Computed values

Formula, Symmetry, System, Theory, Remark, Result, expt.
rhombohedral Mg2Co3Ga, No. 166, -1% (0001) biaxial strain, DFT-PBEsol, without LO-TO splitting, ω_max(Γ) 352 1/cm, -
tetragonal BaNiZnAl2, No. 107, -, DFT-PBEsol, without LO-TO splitting, ω_max(Γ) 270 1/cm, -
double antiperovskite Li6OSI2, -, -, DFT-r2SCAN, -, formation energy from the elements -1.61 eV atom⁻¹, -
ZnTe, P6422, +6.75% shear strain between [0001] and [1-100], r2SCANh, -, "calculated direct gap E_g,dir 1.522 eV; elastic strain energy 11.98 meV atom⁻¹; shear stress 2.206 GPa", unstrained ZnTe (F-43m): band gap = 2.26 eV (298 K)
tetragonal ordered Ta0.5Nb1.5Se, No. 99, +1.5% (001) biaxial strain, rVV10, -, volume per atom 20.1 Å^3/atom, -
orthorhombic Sc2O3, No. 60, -, DD-r2SCANH, -, "calculated direct gap E_g,dir 6.331 eV", Sc2O3 (Ia-3): band gap = 5.7 eV
rhombohedral CdCo3O4, No. 166, -, PBEsol+SOC, not the ground state, DOS within ~0.2 eV of E_F 1.212 states/eV per atom; maximum atom-resolved spin moment 2.507 μB; largest absolute orbital contribution to an atom's magnetic moment 0.194 μB, -
tetragonal TiVNi2Si4, No. 123, -, optB86b-vdW, -, DOS within ~0.2 eV of E_F 0.619 states/eV per atom; spin polarization P close to the Fermi level 21.97 %; maximum atom-resolved spin moment 0.608 μB, -
triclinic V2O5, No. 2, under 12 GPa, DFT (LDA), -, volume per atom 10.7 Å^3/atom, V2O5 (Pmmn) at ambient pressure: volume = 12.65 Å³/atom (diffraction)
SrMg2As2O8, R-3, -, DFT-HSE06, -, effective mass of electrons 0.41 m_e, -
CsLiS, P-6m2, -, DD-PBE0, -, "calculated direct gap E_g,dir 3.953 eV", -
rhombohedral VInO2, No. 166, -, DFT-r2SCAN, "doubtful: the cells may be in different spin or electronic states, so their differences needn't come from the stated change; without LO-TO splitting", ω_max(Γ) 502 1/cm, -
tetragonal ScTiNi4Al2, No. 123, -, DFT (LDA), without LO-TO splitting, ω_max(Γ) 370 1/cm, -
Mg2STe, R3m, -, DFT-r2SCAN, -, min. optical phonon freq. at Γ (imag. as negative) 31.44 1/cm, -
rhombohedral Na4CdN2, No. 166, -, PET-OMAD-S (machine-learned potential), -, arithmetic mean of the Voigt and Reuss shear moduli 21.14 GPa; VRH-averaged elastic modulus E 53.42 GPa; C11 62.22 GPa; C12 19.84 GPa; C13 19.62 GPa; C33 105.2 GPa, -
monoclinic AlZn, No. 8, -, DFT-PBEsol, -, DOS within ~0.2 eV of E_F 0.314 states/eV per atom; direction-averaged ω_p 10.30 eV; ρ × λ (directional average) 6.950 10⁻¹⁶ Ω m², -
monoclinic SnGe5SiC, No. 6, -, DFT-r2SCAN, doubtful: it includes the strain energy of another functional's geometry, formation energy from the elements 0.26 eV atom⁻¹, -
In3Ga2AlSb6, Pmm2, -, PET-OMat-S (machine-learned potential), -, Debye temperature from elastic constants 211.7 K, -
monoclinic MgCdCuInSe4, No. 8, -, SG4, -, highest Gamma-point phonon wavenumber of the calculated cell 304.5 1/cm; enthalpy of mixing ΔH_mix from the Cm end members Mg2CuInSe4 and Cd2CuInSe4 0.170 meV atom⁻¹, -
monoclinic BiNbO4, No. 5, -, DD-r2SCANH, -, energy at which optical absorption first reaches 10 per micrometre 5.519 eV; spectral reflectance at 589 nm 13.58 %; real refractive index (589 nm) 2.167; extinction coefficient k at 589 nm 0.000; real refractive index (193 nm) 3.194; extinction coefficient k at 193 nm 1.000, -
trigonal In2NP, No. 156, +1.5% (0001) biaxial strain, vdW-DF3-opt2, without LO-TO splitting, ω_max(Γ) 509 1/cm, -
tetragonal ordered W0.5Mo0.5Pt, No. 123, -, DFT-HSE06, -, C13 202.7 GPa; C33 520.7 GPa; C44 201.0 GPa; Poisson's ratio (Voigt–Reuss–Hill average) 0.278; polycrystalline longitudinal sound velocity 5.393 km/s; transverse elastic wave velocity in the polycrystal 2.991 km/s, -
alpha-Ti, P63/mmc, -1.2% biaxial strain in the (10-10) plane, AM05, without LO-TO splitting, ω_max(Γ) 212 1/cm, -
hexagonal CaAlPO, No. 186, -, PET-MAD-S 1.6+D3(BJ) (machine-learned potential), -, "min. optical phonon freq. at Γ (imag. as negative) 102.3 1/cm; κ_l,avg (300 K) 12.62 W/m-K; lattice thermal conductivity perpendicular to the c axis at 300 K 14.09 W/m-K; lattice thermal conductivity κ_L along c at 300 K 9.691 W/m-K; isotopically pure lattice thermal conductivity κ_pure at 300 K, averaged over x, y and z 12.80 W/m-K", -
rhombohedral YGaSe2, No. 166, -, WC, -, C13 29.81 GPa; C33 76.73 GPa; C44 36.08 GPa; Poisson's ratio (Voigt–Reuss–Hill average) 0.235; polycrystalline longitudinal sound velocity 4.050 km/s; transverse elastic wave velocity in the polycrystal 2.385 km/s, -
tetragonal BeSnAs2, No. 122, at the lattice parameters of BeSnP2, sX-LDA, -, "calculated direct gap E_g,dir 1.001 eV", -
trigonal ordered In0.5Al1.5NAs, No. 156, -, PET-OMAD-S (machine-learned potential), -, C44 38.69 GPa; Poisson's ratio (Voigt–Reuss–Hill average) 0.341; calculated Vickers hardness (empirical relation) 5.160 GPa; polycrystalline longitudinal sound velocity 5.646 km/s; transverse elastic wave velocity in the polycrystal 2.775 km/s; Debye temperature from elastic constants 357.5 K, -
hexagonal CsMgCl3, P63/mmc, -, DFT-PBEsol, -, volume per atom 27.6 Å^3/atom, -
rhombohedral Ti2GaP, No. 166, -, DFT-r2SCAN, -, DOS within ~0.2 eV of E_F 0.572 states/eV per atom; average v_F 2.409 10⁵ m/s; direction-averaged ω_p 2.430 eV; in-plane Drude plasma frequency 2.377 eV; Drude plasma frequency for light polarized along c 2.533 eV; ρ × λ (directional average) 22.03 10⁻¹⁶ Ω m², -
orthorhombic Cs2PdTe2, No. 71, -, WC+SOC, -, "calculated direct gap E_g,dir 1.187 eV", -
delafossite InCuO2, R-3m, -, DFT-r2SCAN, -, "κ_l,avg (300 K) 30.62 W/m-K; lattice thermal conductivity perpendicular to the c axis at 300 K 26.63 W/m-K; lattice thermal conductivity κ_L along c at 300 K 38.61 W/m-K; isotopically pure lattice thermal conductivity κ_pure at 300 K, averaged over x, y and z 31.38 W/m-K", -
InGa3Al4Sb8, R3m, -, MACE-MPA-0 (machine-learned potential), -, incompressibility 49 GPa, -